DFT results

Pt₈Pd in #139 | PBEsol (remark: without LO-TO splitting) | highest optical phonon frequency at Γ: 191 cm-1
TiRhZn in #15 | r²SCAN+SOC | mean density of states in a window of roughly ±0.2 eV centred on EF: 0.579 states/eV per atom
RbIrS2 in R-3m | WC | cell volume per atom: 20.5 Å³ per atom
antiperovskite La₃AlC | AM05 | mean density of states in a window of roughly ±0.4 eV centred on EF: 0.813 states/eV per atom
wurtzite GaN in P63mc | rMS-RPBEl | calculated band gap Eg: 1.86 eV; vs experiment: band gap = 3.39 eV (bulk)
FeCo₂Ni₅ in #10 | EAM (force field) | cell volume per atom: 11.0 Å³ per atom
BiAsTe3 in Cm | LDA | cell volume per atom: 30.9 Å³ per atom
LiTaF₆ in #12, at the lattice parameters of LiVF₆ | PBEsol | frequency of the lowest Γ-point optical mode (negative values denote imaginary frequencies): -42.55 cm-1 | ε∞ (isotropic average): 2.191 | direction-averaged n(0): 1.480
delta-Al₃Ni₂ in #164 | r2SCAN | mean density of states in a window of roughly ±0.2 eV centred on EF: 0.234 states/eV per atom
BaCd₂AuZn in #107 | PBEsol | frequency of the lowest Γ-point optical mode (negative values denote imaginary frequencies): 61.25 cm-1 | ab-plane electron-phonon resistivity at 300 K: 23.77 μΩ·cm | phonon-induced electrical resistivity in the c direction at 300 K: 28.45 μΩ·cm | electron-phonon coupling strength λ: 0.608 | electron MFP at 300 K: 5.588 nm
In2Al2N3As in Cmm2, at 1.5 GPa | r2SCAN (remark: without LO-TO splitting) | highest optical phonon frequency at Γ: 628 cm-1
Ba₂Te₂SeS in #1, +2.4% (001) biaxial strain | vdW-DF | cell volume per atom: 40.4 Å³ per atom
BaYZn2Ge2 in P-3m1, on the lattice of BaCaZn2Ge2 | vdW-DF3-opt2 | mean density of states in a window of roughly ±0.2 eV centred on EF: 0.637 states/eV per atom
TaNbSn in #107 | PBEsol | electrical resistivity at 300 K: 21.9 μΩ·cm
SrSiN2 in Cmce, on the lattice of BaSiN2 | r²SCAN0 | calculated band gap Eg: 4.33 eV; vs experiment: unstrained SrSiN2 (P21/c): optical gap = 4.2 eV (roughly, at an unstated temperature)
Ga₄Al₃PAs₆ in #160, [0001] axis strained uniaxially by +3% | r2SCAN | frequency of the lowest Γ-point optical mode (negative values denote imaginary frequencies): 38.63 cm-1
Y₃Li₂Ag in #123 | PET-MAD-S 1.6 (machine-learned potential) | frequency of the lowest Γ-point optical mode (negative values denote imaginary frequencies): 66.52 cm-1
GaBNP in #156, -3.6% (0001) biaxial strain | PBEsol | calculated band gap Eg: 0.41 eV
chalcopyrite CuBS₂, [001] axis strained uniaxially by +1.5% | AM05 | calculated band gap Eg: 1.74 eV; vs experiment: unstrained CuBS2 (I-42d): band gap = 3.61 eV (powder, UV-Vis diffuse reflectance)
Li₄TiS₄ in #121 | r2SCAN (remark: without LO-TO splitting) | highest optical phonon frequency at Γ: 500 cm-1
FrLuS₂ in #194 | PET-MAD-S 1.6 (machine-learned potential) (remark: without LO-TO splitting) | highest optical phonon frequency at Γ: 278 cm-1
Pt3Cd in Pm-3m, +1.6% biaxial strain in the (001) plane | LDA | frequency of the lowest Γ-point optical mode (negative values denote imaginary frequencies): 104.7 cm-1
Mo6N in P-31m | PBEsol (remark: without LO-TO splitting) | highest optical phonon frequency at Γ: 601 cm-1
VAuAl in #194 | SevenNet-l3i5 (machine-learned potential) (remark: not the ground state) | shear modulus (VRH average): 48.28 GPa | VRH-averaged elastic modulus E: 131.4 GPa | C11: 235.2 GPa | C12: 161.3 GPa | C13: 97.06 GPa | C33: 237.7 GPa